First-principles data

[r2SCAN] Y4As3Bi (space group Cmmm), on the lattice of Y4Sb3Bi: calculated energy band gap = 0.00 eV
[B1WC] stannic sulfide (space group No. 227), at 2 GPa: calculated energy band gap = 2.11 eV [experiment: SnS2 (P-3m1) at ambient pressure: band gap 2.29 eV (300 K, piezoreflectance)]